## Na₂PbGeSe₄ [No. 8], ε_biax = +2.25% in the (010) plane
HSE06 results
mean atomic volume: 26.0 Å³/atom

## Ti3Ag [Pm-3n], -2% biaxial strain in the (001) plane
r2SCAN results
lowest Γ-point phonon frequency excluding acoustic modes (imaginary reported as negative): 121.7 cm⁻¹

## Ti₃CN₂ [No. 8]
PET-OMAD-S (machine-learned potential) results
lowest Γ-point phonon frequency excluding acoustic modes (imaginary reported as negative): 209.1 cm⁻¹

## CdMg3S3Se [Pmm2]
PBEsol+D3(BJ)-ATM results
average electron effective mass: 0.22 m₀

## BaCd2O3 [P-3m1], on the lattice of SrCd2O3
LAK results
theoretical band-gap energy: 1.72 eV

## SnBi₄S₇ [No. 164], ε = +2.4% along [11-20], all other strain components zero
r2SCAN+rVV10 results
lowest Γ-point phonon frequency excluding acoustic modes (imaginary reported as negative): 12.12 cm⁻¹

## Co4N [Pm-3m], -3% biaxial strain in the (111) plane
PBEsol+DMFT results
theoretical band-gap energy: 0.00 eV

## Cs₂SrMnI₂Br₄ [No. 139]
optB88-vdW+U+SOC results
magnetic moment: 0.50 μB per atom

## La2Zr2O5Te2 [I4/mmm], at 6 GPa
PBEsol results
mean atomic volume: 18.7 Å³/atom

## CaAs₂O₆ [No. 162]
r2SCAN results
formation enthalpy: -1.94 eV/atom

## Hf2ZrGeO8 [I-4]
HSE06 results
cell parameter a: 4.989 angstrom
lattice parameter c: 10.44 angstrom
crystal density: 8.295 g cm⁻³
mean distance to the closest neighbouring atom: 1.937 angstrom

## Ti₆O [No. 162]
vdW-DF-C09 results
density of states N(E) averaged over approximately E_F ± 0.2 eV: 0.728 states/eV per atom

## chalcopyrite-type BeSiP₂
PBEsol results
lowest Γ-point phonon frequency excluding acoustic modes (imaginary reported as negative): 177.9 cm⁻¹
isotropic average of the lattice thermal conductivity tensor at 300 K: 131.3 W m-1 K-1
phonon thermal conductivity κ_ph in the plane normal to c at 300 K: 128.2 W m-1 K-1
c-axis component of the lattice thermal conductivity tensor at 300 K: 137.7 W m-1 K-1
isotopically pure lattice thermal conductivity κ_pure at 300 K, averaged over x, y and z: 133.2 W m-1 K-1

## CsLiAuBi [No. 40]
HSE06 results
theoretical direct band gap: 0.590 eV

## Sc₂HfCu₂ [No. 164]
r2SCAN results
remark: doubtful: two programs disagree under PBEsol
direction-averaged resistivity scaling figure of merit (ρ_0λ): 24.08 10⁻¹⁶ Ω m²
ρ_0λ within the basal plane: 23.52 10⁻¹⁶ Ω m²

## Zr₃Sn [No. 59]
PET-MAD-S 1.6 (machine-learned potential) results
mean atomic volume: 22.4 Å³/atom
observed: Zr3Sn (Pm-3n): volume 22.31 Å³/atom (diffraction)

## 2H-NbS₂, ε_biax = -1.2% in the (0001) plane
GFN1-xTB (tight binding) results
remark: doubtful: it relaxed to a cell whose proportions differ from the given one's by over 8%
theoretical band-gap energy: 0.00 eV
observed: unstrained NbS2 (2H, P63/mmc): band gap 0 eV (a metal, no gap)

## Mo2PtNi [Pmmm]
r2SCAN+rVV10 results
formation enthalpy: -0.14 eV/atom

## RbAgS [No. 194]
r2SCAN results
formation enthalpy: -0.79 eV/atom

## ordered Sn₀.₅Ge₂.₅N₄ [No. 6]
LDA results
mean atomic volume: 12.5 Å³/atom

## MgCdZn₂O₄ [No. 25]
r2SCAN+rVV10 results
incompressibility: 134 GPa

## Ag₂InGaTe₄ [No. 121]
PET-OMat-S (machine-learned potential) results
formation enthalpy: -0.28 eV/atom

## Sr₂TiNbO₆ [No. 87]
HSE06 results
remark: doubtful: it includes the strain energy of another functional's geometry
formation enthalpy: -3.14 eV/atom

## ScZrF₆ [No. 225]
PBEsol results
incompressibility: 92 GPa

## ZnCdGa4O8 [C2/m], +2.4% shear strain between [001] and [010]
evGW0@r2SCAN results
theoretical direct band gap: 2.960 eV

## MgZn₄S₂Se₃ [No. 160]
SG4 results
formation enthalpy: -0.77 eV/atom

## PbSi₄C₃Ge₂ [No. 8]
PET-OMAD-S (machine-learned potential) results
remark: without LO-TO splitting
highest Γ-point phonon frequency: 818 cm⁻¹

## MgCdZnO₃ [No. 11]
PBEsol results
average electron effective mass: 0.20 m₀

## VAs₄ [No. 15]
LDA results
formation enthalpy: -0.15 eV/atom

## YNbO4 [F-43m]
r2SCAN+D3(BJ) results
formation enthalpy: -3.10 eV/atom

## RbK₂H₂F [No. 139], ε_biax = -0.75% in the (001) plane
MS1 results
strain energy: 0.517 meV/atom
mean in-plane stress (negative in compression): -0.330 GPa

## Nb₃Ru [No. 223]
PBEsol results
density of states N(E) averaged over approximately E_F ± 0.2 eV: 0.726 states/eV per atom
energy difference ΔE with respect to the P4/mmm phase: 8.64 meV/atom